Calculated properties

crystal  space group  theory  net magnetization [Bohr magnetons per atom]  lab value
monoclinic Mg2P3Br  #15  r2SCAN  0.00  -
Fe2MnGe  P4/mmm  r2SCAN  1.85  Fe2MnGe (alloy, P63/mmc): saturation moment per atom 1.375 μB (saturation magnetization)
hexagonal Ta5B2C4  #194  r2SCAN  0.00  -
orthorhombic Ir2NiGe6  #71  r2SCAN  0.00  -
rhombohedral Be2CO4  #148  r2SCAN  0.00  -
tetragonal Mo4Ti20N23  #123  r2SCAN  0.00  -
tetragonal Ir4ThCsGe4  #129  r2SCAN  0.00  -
tetragonal Ti9N10  #81  r2SCAN  0.00  -